orthorhombic HgS (Pmmn) | HSE | calculated lowest direct bandgap: 0.678 eV; vs expt.: HgS (P3221): band gap = 2.0 eV